First-principles data

Crystal; Symmetry; System; measured; Theory; Remark; Result
monoclinic Ti₅MnIr₆; P2/m, no. 10; -; -; r2SCAN+rVV10; not the ground state; "electronic density of states near the Fermi level (within about 0.4 eV) 0.623 states/eV per atom; spin polarisation of the electronic states near the Fermi level -11.92 %; maximum site-projected spin moment 3.977 μ_B"
rhombohedral CdAl₂SnO₆; R3, no. 146; neutral Sn-site vacancy, vs. pure elements, 40 atoms/cell; -; DFT (LDA); doubtful: it includes the strain energy of another functional's geometry; E_form 10.91 eV
trigonal Pd₄Cu₃Al₂; P3̄m1, no. 164; -; -; PET-OMat-S (machine-learned potential); -; K0 152 GPa
orthorhombic Nb₂O₅ (niobia); Pmmn, no. 59; -; Nb2O5 (C2/c): volume = 11.91 Å³/atom (diffraction); r2SCAN+D3(BJ); -; V/N 13.9 Å3/atom